Simulation summary

| Crystal | Symmetry | System | Method | V/N [Å³/atom] | measured |
|---|---|---|---|---|---|
| orthorhombic In₂O₅Sn | No. 62 | - | HSE06 hybrid DFT | 12.5 | - |
| monoclinic CHf₆N₂ | No. 12 | - | r2SCAN meta-GGA | 15.8 | - |
| rhombohedral N₃Y₂Zr₂ | No. 166 | - | r2SCAN meta-GGA | 15.4 | - |
| tetragonal Al₃GaLa | No. 107 | - | r2SCAN meta-GGA | 20.7 | - |
| CrTi15N8 | Imm2 | - | r2SCAN meta-GGA | 12.2 | - |
| ScNi5 | P6/mmm | - | r2SCAN meta-GGA | 12.5 | volume = 12.34 Å³/atom (diffraction) |
| rhombohedral MoV₇ | No. 166 | - | r2SCAN meta-GGA | 13.6 | - |
| rhombohedral As₂Ga₂Sr | No. 166 | - | r2SCAN+rVV10 | 24.1 | - |
| tetragonal InS₆Sc₃ | No. 141 | - | r2SCAN meta-GGA | 23.0 | - |
| RbCaAs | P4/nmm | - | r2SCAN meta-GGA | 35.0 | - |
| Co8Al16B | R-3m | no spin | r2SCAN meta-GGA | 12.8 | - |
| Cu3BSe4 | I-42m | - | r2SCAN meta-GGA | 18.5 | - |
| AgHgVO4 | C2 | - | r2SCAN meta-GGA | 14.2 | volume = 14.04 Å³/atom (293 K, diffraction) |
| orthorhombic Al₆Cu₅ | No. 71 | - | r2SCAN meta-GGA | 13.6 | - |
| orthorhombic N₃Ti₂Zr | No. 71 | - | r2SCAN meta-GGA | 10.4 | - |
| orthorhombic AgK₂S₄Ta | No. 70 | - | r2SCAN+rVV10 | 27.0 | volume = 27.69 Å³/atom (diffraction) |
| cubic GdPd₃ | No. 221 | - | r2SCAN meta-GGA | 17.4 | volume = 16.98 Å³/atom (diffraction) |
| triclinic Cu₈S₁₂Si₃Ti | No. 1 | - | B3LYP | 19.1 | - |
| tetragonal Pb₈Te | No. 139 | - | r2SCAN meta-GGA | 31.2 | - |
| TmAgMo2O8 | P2/c | - | r2SCAN meta-GGA | 12.4 | - |
| tetragonal Cd₁₅HgSe₃₂Zn₁₆ | No. 119 | - | HSEsol | 25.0 | - |
| M'-gadolinium orthotantalate | - | - | r2SCAN+rVV10 | 12.5 | volume = 12.61 Å³/atom (diffraction) |
| orthorhombic GaSnTi₆ | No. 38 | treated as non-magnetic | r2SCAN meta-GGA | 17.1 | - |
| cubic AlIn₁₆O₃₂Zn₇ | No. 215 | - | r2SCANh | 12.6 | - |
| trigonal KNb₆S₈ | No. 147 | - | r2SCAN meta-GGA | 18.4 | - |
| triclinic Ba₁₂O₂₈Ru₃Ti | No. 1 | - | r2SCAN meta-GGA | 15.9 | - |
| Sr3Pd2Cu | Pnma | - | r2SCAN meta-GGA | 27.8 | - |
| rhombohedral IrO₁₂Sc₆ | No. 148 | - | r2SCAN+rVV10 | 11.2 | - |
| monoclinic GaV₈ | No. 12 | - | r2SCAN meta-GGA | 13.6 | - |
| cubic Cd₁₂GeS₁₆Zn₃ | No. 217 | - | r2SCANh | 24.3 | - |
| ScTa3O9 | C2/c | - | r2SCAN meta-GGA | 17.9 | - |
| rhombohedral Hf₅O₁₅Ra₄Sr | No. 166 | - | r2SCAN meta-GGA | 14.8 | - |